DFT results

When alpha-silicon nitride is calculated with HSE06, the computed max. energy gap near E_F is 6.181 eV and the computed highest occupied to lowest unoccupied eigenvalue gap is 6.181 eV. In the lab, it shows an optical gap of 5.6 eV (powder, diffuse reflectance edge).